3C-silicon carbide (space group F-43m) | rSCAN (remark: without LO-TO splitting) | maximum zone-center phonon frequency (no LO-TO splitting): 800 cm⁻¹; vs expt.: highest zone-centre phonon 797.5 cm⁻¹ (3C (zinc blende), 292 K, FTIR reflectance)
Li2RhAlO4 (space group P-3m1) | SCAN (remark: doubtful) | directional harmonic mean hole mass ⟨1/m_h*⟩⁻¹: 7.855 mₑ
2H-tungsten diselenide (space group P63/mmc), uniaxially strained by -1.2% along [0001] | MACE-MPA-0+D3(BJ) (machine-learned potential) | V/N: 20.4 A^3/atom; vs expt.: unstrained WSe2 (P63/mmc): volume 20.15 Å³/atom (diffraction)
InSn (space group Pm-3m) | GGA-PBE (remark: doubtful) | energy difference ΔE with respect to the Cmme phase: 22.66 meV/atom
ZnMgSe2 (space group P3m1) | MACE-MPA-0 (machine-learned potential) | lowest optical phonon frequency at Γ (imaginary shown as negative): 31.07 cm⁻¹
MgGeO3 (space group R-3), on the lattice of MgTiO3 | r2SCANh | calculated direct gap E_g,dir: 4.870 eV; vs expt.: unstrained MgGeO3 (Pbca): optical gap 5.68 eV (polycrystal, 295 K, diffuse reflectance)
NiPtFeMn (space group Pmmm) | SevenNet-l3i5 (machine-learned potential) | formation energy from the elements: -0.18 eV per atom
B2NP (space group P-6m2), at 4 gigapascals | GFN1-xTB (tight binding) (remark: doubtful: it relaxed to a cell whose proportions differ from the given one's by over 8%) | calculated direct gap E_g,dir: 0.590 eV